Simulation summary

Calculations on Ga5In5NiLa2 (I-4m2, No. 119) (under biaxial strain of +0.8% in the (001) plane) with WC yield a DOS within ~0.4 eV of EF of 0.378 states/eV per atom.
Calculations on W3P (I-42m, No. 121) with LAK yield a DOS within ~0.4 eV of EF of 0.557 states/eV per atom.
With GGA-PBE, we obtain for WS2 (Pnma, No. 62) a DOS within ~0.4 eV of EF of 0.543 states/eV per atom.
Calculations on Al6N5Sb (Cm, No. 8) with r²SCAN yield a DOS within ~0.4 eV of EF of 0.095 states/eV per atom.
Calculations on IrAl2 (I4/mcm, No. 140) (fixed Al2Cu cell) with TPSS yield a DOS within ~0.4 eV of EF of 0.631 states/eV per atom, a spin polarization ratio near the Fermi energy of -4.03 % and a maximum local spin moment of 0.252 μB.
With GGA-PBE, we obtain for LTO NiLa2O4 (remark: not the ground state) a DOS within ~0.4 eV of EF of 0.256 states/eV per atom, a spin polarization ratio near the Fermi energy of -47.26 % and a maximum local spin moment of 1.022 μB. In the lab, it shows an ordered moment of 1.7 μB (for Ni, roughly, by neutron diffraction).
Calculations on Ti5ZrN6 (C2/m, No. 12) (uniaxial [100] strain of +0.5%) with MS2 yield a DOS within ~0.4 eV of EF of 0.401 states/eV per atom.
Calculations on Mn2Ca2O5 (Pbam, No. 55) with LDA (remark: not the ground state) yield a DOS within ~0.4 eV of EF of 0.172 states/eV per atom, a spin polarization ratio near the Fermi energy of 18.04 % and a maximum local spin moment of 3.416 μB.
Calculations on FeLi2Se3 (Cm, No. 8) with GGA-PBE yield a DOS within ~0.4 eV of EF of 0.498 states/eV per atom and a maximum local spin moment of 2.444 μB.
Calculations on PtPd (Imma) with rSCAN (remark: doubtful) yield a DOS within ~0.4 eV of EF of 1.519 states/eV per atom.
With RPBE, we obtain for CaPt2Al9 (P6/mmm) (+2% biaxial strain in the (0001) plane) a DOS within ~0.4 eV of EF of 0.373 states/eV per atom, a strain energy of 9.301 meV atom⁻¹ and an average in-plane stress (tensile positive) of 3.569 GPa.
With PBE+D3(BJ), we obtain for Si2CGe (Cm, No. 8) (uniaxial [100] strain of -2.4%) a DOS within ~0.4 eV of EF of 0.145 states/eV per atom.
Calculations on Mo2HfN3 (C2/m, No. 12) (C2/m atomic arrangement with 33% mixed pairs) with GGA-PBEsol yield a DOS within ~0.4 eV of EF of 0.343 states/eV per atom.
Calculations on VHfO4 (P21, No. 4) with GGA-PBEsol yield a DOS within ~0.4 eV of EF of 0.412 states/eV per atom, a spin polarization ratio near the Fermi energy of 96.76 % and a maximum local spin moment of 0.985 μB.
Calculations on WTi3Ge8 (Amm2, No. 38) with LDA yield a DOS within ~0.4 eV of EF of 0.567 states/eV per atom.
Calculations on SnInAg9Au (P4mm, No. 99) (uniaxial [001] strain of +1%) with r²SCAN yield a DOS within ~0.4 eV of EF of 0.282 states/eV per atom, a strain energy of 0.489 meV atom⁻¹ and an axial stress under uniaxial loading (tensile positive) of 0.551 GPa.
Calculations on Ti6CN5 (C2/m, No. 12) with GGA-PBE yield a DOS within ~0.4 eV of EF of 0.360 states/eV per atom.
Calculations on CrN (I4/mmm, No. 139) ((001) plane strained biaxially by +2.4%, remaining dimensions unchanged) with GGA-PBEsol (remark: doubtful) yield a DOS within ~0.4 eV of EF of 0.600 states/eV per atom.
Calculations on MgCo6Ge6 (P6/mmm) (-0.5% biaxial strain in the (10-10) plane) with LDA yield a DOS within ~0.4 eV of EF of 0.617 states/eV per atom.
Calculations on Ni2Si (Pnma) (+2% uniaxial strain along [100]) with r²SCAN yield a DOS within ~0.4 eV of EF of 0.385 states/eV per atom.
With r²SCAN, we obtain for VZr3Hf2N6 (C2, No. 5) (uniaxial [010] strain of -1.5%) a DOS within ~0.4 eV of EF of 0.362 states/eV per atom, a strain energy of 2.705 meV atom⁻¹ and an axial stress under uniaxial loading (tensile positive) of -5.167 GPa.
Calculations on TiMo2SnS8 (C2/m) (+2.25% uniaxial strain along [100], other dimensions held) with r²SCAN yield a DOS within ~0.4 eV of EF of 0.463 states/eV per atom.
Calculations on NbZrHf2O8 (Pmm2, No. 25) ([100] axis strained by +2%, remaining dimensions unchanged) with r²SCAN (remark: doubtful) yield a DOS within ~0.4 eV of EF of 0.252 states/eV per atom.
With r2SCAN+rVV10, we obtain for SnZr2WSe8 (Pm, No. 6) (pressure: 4 GPa) a DOS within ~0.4 eV of EF of 0.285 states/eV per atom.
With AM05, we obtain for AlB6N4P3 (Cm) (remark: doubtful) a DOS within ~0.4 eV of EF of 0.095 states/eV per atom.
With GGA-PBE, we obtain for NaVS2 (C2/m) (+4.5% biaxial strain in the (001) plane, other dimensions held) (remark: doubtful) a DOS within ~0.4 eV of EF of 0.750 states/eV per atom.
With PBE+D3(BJ), we obtain for CuO (P63/mmc, No. 194) (remark: doubtful) a DOS within ~0.4 eV of EF of 0.944 states/eV per atom.
With GGA-PBE, we obtain for Fe3Se4 (C2/m, No. 12) (moments aligned ferromagnetically) a DOS within ~0.4 eV of EF of 0.833 states/eV per atom, a spin polarization ratio near the Fermi energy of -21.43 % and a maximum local spin moment of 1.202 μB. When Fe3Se4 (monoclinic Cr3S4 type, C2/m) is measured, the ordered moment is 2.27 μB (powder, for Fe, 4.2 K, neutron diffraction).
With optB88-vdW, we obtain for MoWTe4 (Pmn21, No. 31) ((001) plane strained biaxially by +1%, remaining dimensions unchanged) (remark: doubtful: the cells may differ in a second way, such as a distortion that only some of them made, so their differences needn't come from the stated change) a DOS within ~0.4 eV of EF of 0.336 states/eV per atom.
With LDA, we obtain for TlIn (Imma) a DOS within ~0.4 eV of EF of 0.481 states/eV per atom and an energy relative to the R-3m ordering of 0.784 meV atom⁻¹.
Calculations on Sn3C2Ge (P63mc, No. 186) with RPBE yield a DOS within ~0.4 eV of EF of 0.180 states/eV per atom.
With r²SCAN, we obtain for TaVC2 (P-6, No. 174) (under biaxial strain of -2.4% in the (11-20) plane) (remark: doubtful: the average over energy may be far from the value at the Fermi level itself, and can even change the other way) a DOS within ~0.4 eV of EF of 0.492 states/eV per atom.